With r2SCAN+rVV10, we obtain for C₉H₁₆N₃O₂P (#4) a K/μ of 2.14, a speed of sound (longitudinal) of 3.89 km/s, a shear wave velocity of 2.09 km/s, an average speed of sound of 2.33 km/s, a Debye temperature of 344 K and a minimum lattice thermal conductivity of 1.1 W/mK.
Calculations on Ir1 Sc3 Zn8 (#160) with DFT-r2SCAN yield a reflectance at 450 nm of 47 %, a reflectance at 550 nm of 50 %, a reflectance at 633 nm of 53 % and a reflectance at 650 nm of 52 %.
When C3H6O2 (Pnma) is measured, the volume is 8.74 Å³/atom (110 K, diffraction). Calculations on C3H6O2 (Pnma) with r2SCAN+rVV10 yield an average volume per atom of 8.1 Å^3/atom.
Calculations on PdIrTe6 (R-3) with r2SCAN+rVV10 yield a plasma frequency of 3.69 eV, a v_F,rms of 5.21 ×10⁵ m/s, a bulk resistivity × electron mean free path of 20.1 ×10⁻¹⁶ Ω m², a minimum plasma frequency of 3.20 eV, a highest plasma frequency ω_p in any direction of 4.53 eV and a ρ_0λ along the best axis of 14.1 ×10⁻¹⁶ Ω m².
With DFT-r2SCAN, we obtain for the Mössbauer hyperfine parameters of 99Ru in LiCm₂RuO₆ (#14) a ruthenium isomer shift referenced to metallic ruthenium of 0.04 mm/s, a nuclear quadrupole coupling constant of ruthenium of 0.12 mm/s, an EFG tensor eigenvalue V_zz for Ru of 1.57 ×10²¹ V/m² and a ruthenium electric field gradient (EFG) asymmetry parameter of 0.45.
With DFT-r2SCAN, we obtain for Ag5 Al3 (#42) a CIE 1976 lightness of 89, an a* (CIELAB colour) of 0.00, a CIELAB b* of 3 and a C* (CIELAB color) of 3.
With DFT-r2SCAN, we obtain for Al1 Au4 Cu2 (#139) an EFG tensor eigenvalue V_zz for Cu of -1.74 ×10²¹ V/m², a copper electric field gradient (EFG) asymmetry parameter of 0.22, a magnitude of C_Q(Cu) of 9.26 MHz, a highest NQR transition frequency for Cu of 4.67 MHz, an EFG tensor eigenvalue V_zz for Al of -0.47 ×10²¹ V/m² and an aluminum electric field gradient (EFG) asymmetry parameter of 0.00.
Calculations on Pd8ZnBi2 (C2/m) with DFT-r2SCAN yield a Pd 4d partial density of states at the Fermi level per eV per Pd atom of 0.32, a Zn 3d partial density of states at the Fermi level per eV per Zn atom of 0.008, a Bi 6s partial density of states at the Fermi level per eV per Bi atom of 0.065 and a Bi 6p partial density of states at the Fermi level per eV per Bi atom of 0.47.